Calculated properties

Crystal & Space group & Case & experiment & Functional & Volume [Å³/atom] \\
\hline
cubic InP & F-43m, cubic & (001) plane strained biaxially by -2% & unstrained InP (F-43m): volume 25.03 Å³/atom (diffraction) & Vashishta (force field) & 24.8 \\